Simulation summary

| compound | symmetry | case | method | remark | result | experimental value |
|---|---|---|---|---|---|---|
| Na | P63/mmc | - | PBE | - | volume 37.1 Å³/atom | volume 37.81 Å³/atom (5 K, diffraction) |
| Al₄PAs₂Sb | #25 | uniaxial strain ε = +0.8% along [100] | PBEsol | - | energy relative to the unstrained cell 0.453 meV/atom; uniaxial stress, positive in tension 0.791 GPa | - |
| PbBi₂Se₄ | - | sheet, uniaxially strained in-plane by +2%, normal to a shortest lattice vector | PW91 | - | calculated smallest direct gap 1.173 eV | - |
| Sn₃Si₇ | #160 | biaxially strained by -1.6% in the (0001) plane | r2SCAN | without LO-TO splitting | top optical phonon 490 cm-1 | - |
| Ba₃SnTi₂O₉ | #123 | under 16 GPa | PBE | - | change in volume -8.227 % | - |
| MnMo3P4 | P-6m2 | at 5 GPa | PBE | - | net moment 0.05 μB/atom | - |
| SnSi₂ | #139 | - | PBE | - | density 4.915 g/cm³; mean distance to the nearest neighbour 2.683 Å; lattice constant a 3.377 Å; lattice constant c 10.36 Å; shortest distance from Sn to another atom 3.000 Å | - |
| PbZnTe₂ | #156 | - | PBE+U | - | volume 37.1 Å³/atom | - |